Simulation summary

1. Y2S3 (Fddd): HSE06 calculated band-gap energy 2.72 eV; vs experiment: Y2S3 (monoclinic, P21/m): band gap = 2.58 eV
2. α-KrF2 (I4/mmm, no. 139): SevenNet-0+D3(BJ) (machine-learned potential) lowest zone-centre optic mode frequency (negative when imaginary) 62.99 cm^-1
3. PdIn2 (R-3m, no. 166): HSE06 (remark: without LO-TO splitting) highest phonon wavenumber at q = 0 (without LO–TO splitting) 155 cm^-1
4. MoWFe6Si4 (I4/mmm, no. 139): PBEsol enthalpy of formation -0.46 eV per atom
5. Mg2Si (Fm-3m), +2% biaxial strain in the (110) plane: r2SCAN0 calculated E_g^dir 3.164 eV; vs experiment: unstrained Mg2Si (Fm-3m): smallest direct gap = 2.17 eV (roughly, at 77 K, by reflectivity)
6. Be2Zn3S4Se (I-4m2), +2.4% shear strain between [100] and [001]: MVS calculated E_g^dir 3.664 eV
7. In4Al4PAs7 (R3m, no. 160): HISS+SOC V/N 24.8 Å^3/atom
8. W5Ru (Cmmm, no. 65): PET-OMat-S (machine-learned potential) enthalpy of formation 0.13 eV per atom
9. HfZrGe2O8 (I-4m2), -1.5% biaxial strain in the (100) plane: PBEsol ε_s 13.7
10. Cr8N (Fm-3m, no. 225): PBEsol enthalpy of formation 0.09 eV per atom
11. SnPbCl2I2 (P-1, no. 2): rVV10 (remark: doubtful: it relaxed to a cell whose proportions differ from the given one's by over 8%) enthalpy of formation -1.10 eV per atom
12. Hf4Si3Ge (Pmm2): r2SCAN+SOC calculated band-gap energy 0.00 eV
13. CsN2 (I4/mmm, no. 139), using the CsO2 cell parameters: HSE06 N(E) within ~0.2 eV of E_F 0.477 states/eV per atom, average v_F 5.037 10⁵ m/s
14. K2LiIrBr6 (P-3m1): rSCAN calculated E_g^dir 2.029 eV
15. GaAlTeS (P3m1, no. 156): PET-OMAD-S+D3(BJ) (machine-learned potential) stiffness matrix element C11 87.43 GPa, stiffness matrix element C12 31.11 GPa, stiffness matrix element C13 18.76 GPa, stiffness matrix element C33 49.95 GPa, stiffness matrix element C44 5.04 GPa
16. PbHgTeSe (Cm, no. 8): PBEsol (remark: without LO-TO splitting) highest phonon wavenumber at q = 0 (without LO–TO splitting) 167 cm^-1
17. CsLi2As (R-3m, no. 166): HSE06 calculated E_g^dir 1.111 eV
18. Fe2As2O7 (C2/m): r2SCAN (remark: doubtful: it relaxed to a cell whose proportions differ from the given one's by over 8%) enthalpy of formation -1.35 eV per atom
19. MgSnP2O8 (C2/m): SevenNet-0 (machine-learned potential) isotropic shear modulus μ (Hill approximation) 51.82 GPa, VRH Young's modulus 125.4 GPa, isotropic Poisson ratio (VRH) 0.210, longitudinal acoustic velocity (polycrystalline average) 6.048 km/s, S-wave velocity of the polycrystalline material 3.664 km/s, Debye temperature derived from elastic moduli 527.5 K
20. Cd2AsBr (I-42d): rev-vdW-DF2 (remark: doubtful: it includes the strain energy of another functional's geometry) enthalpy of formation -0.41 eV per atom
21. La3YPSbBi2 (Pm, no. 6): r2SCAN+D3(BJ) N(E) within ~0.4 eV of E_F 0.155 states/eV per atom, enthalpy of mixing ΔH_mix from the P2/m end members La4PSbBi2 and Y4PSbBi2 5.663 meV/atom
22. ZnIn2SnSb4 (I-42m, no. 121): rSCAN (remark: doubtful: it includes the strain energy of another functional's geometry) enthalpy of formation -0.17 eV per atom
23. Cd2SnGeAs4 (I-42m): r2SCAN+SOC N(E) within ~0.2 eV of E_F 0.063 states/eV per atom
24. GaPbIO6 (P312), +0.5% biaxial strain in the (0001) plane: SCAN strain energy per atom 0.466 meV/atom, mean biaxial stress (tension positive) 1.396 GPa